Computed values

HSE06 hybrid DFT gives NaAgC2 in P-6m2 a lattice parameter along the a axis of 4.425 Å, a lattice parameter c of 5.323 Å, a crystal density of 2.849 g/cm³, a mean nearest-neighbor separation of 1.786 Å and an avg. distance from Na to its 6 NNs of 2.629 Å.

r2SCAN meta-GGA gives Ge₃P₄ in Fd3̄m, #227 a lattice parameter along the a axis of 10.26 Å, a crystal density of 4.208 g/cm³, a mean nearest-neighbor separation of 2.406 Å and an avg. distance from Ge to its 4 NNs of 2.444 Å.

r2SCAN meta-GGA gives CdZn₂S₂Se in Imm2, #44 a lattice parameter along the a axis of 3.951 Å, a unit-cell parameter b of 3.981 Å, a lattice parameter c of 17.09 Å, a crystal density of 4.773 g/cm³ and a mean nearest-neighbor separation of 2.400 Å.

r2SCAN meta-GGA predicts that HgGa₂S₂Se₂ in C2, #5 has a lattice parameter along the a axis of 7.962 Å, a unit-cell parameter b of 10.53 Å, a lattice parameter c of 5.654 Å, a crystal density of 5.444 g/cm³, a mean nearest-neighbor separation of 2.369 Å and a conventional unit cell angle β of 133.7 degrees.

r2SCAN meta-GGA predicts that YPt₃P in P4mm, #99 has a lattice parameter along the a axis of 3.975 Å, a lattice parameter c of 5.488 Å, a crystal density of 13.50 g/cm³ and a mean nearest-neighbor separation of 2.428 Å.

r2SCAN meta-GGA predicts that aluminum antimonide (-1% isotropic strain within the (111) plane) has a lattice parameter along the a axis of 6.153 Å, a crystal density of 4.241 g/cm³, a mean nearest-neighbor separation of 2.661 Å, a shortest bond length from Sb to its first coordination sphere of 2.661 Å, a maximum first-shell bond length around antimony of 2.675 Å and an out-of-plane strain normal to (111) of 0.524 %. As measured, unstrained AlSb (F-43m) has a density of 4.26 g/cm³ (300 K). As measured, unstrained AlSb (sphalerite, F-43m) has a = 6.136 Å (298 K).

r2SCAN meta-GGA gives SrAg₅ in P6/mmm, #191 (-1.5% isotropic strain within the (112̄0) plane) a lattice parameter along the a axis of 5.652 Å, a lattice parameter c of 4.558 Å, a crystal density of 8.121 g/cm³, a mean nearest-neighbor separation of 2.876 Å, a shortest bond length from Ag to its first coordination sphere of 2.792 Å and a maximum first-shell bond length around silver of 2.898 Å. Experimentally, unstrained SrAg5 (P6/mmm) has a = 5.644, c = 4.631 Å (diffraction). Experimentally, unstrained SrAg5 (hexagonal, P6/mmm) has a density of 8.16 g/cm³.

DFT (PBEsol) predicts that anti-rutile dititanium nitride (-1% isotropic strain within the (110) plane) has a lattice parameter along the a axis of 4.890 Å, a lattice parameter c of 2.973 Å, a crystal density of 5.127 g/cm³, a mean nearest-neighbor separation of 2.043 Å, a shortest bond length from Ti to its first coordination sphere of 2.038 Å and a maximum first-shell bond length around titanium of 2.066 Å. Measurements on unstrained Ti2N (P42/mnm) find a density of 4.913 g/cm³ (X-ray density). Measurements on unstrained Ti2N (rutile, P42/mnm) find a = 4.945, c = 3.034 Å.

DFT (PBEsol) gives Cu2SbTe in Amm2 a lattice parameter along the a axis of 4.342 Å, a unit-cell parameter b of 5.134 Å, a lattice parameter c of 7.279 Å, a crystal density of 7.706 g/cm³ and a mean nearest-neighbor separation of 2.552 Å.

HSE06 hybrid DFT predicts that B₂AsP in P4̄m2, #115 has a lattice parameter along the a axis of 3.284 Å, a lattice parameter c of 4.650 Å, a crystal density of 4.222 g/cm³, a mean nearest-neighbor separation of 1.996 Å and an avg. distance from B to its 4 NNs of 2.012 Å.

rVV10 predicts that AsOF in Cc, #9 (remark: doubtful) has a lattice parameter along the a axis of 4.520 Å, a mean nearest-neighbor separation of 1.823 Å and an avg. distance from As to its 3 NNs of 1.832 Å.

HSE06 hybrid DFT predicts that Sr3CaS4 in P4/mmm has a lattice parameter along the a axis of 4.221 Å, a lattice parameter c of 11.91 Å, a crystal density of 3.375 g/cm³ and a mean nearest-neighbor separation of 2.933 Å.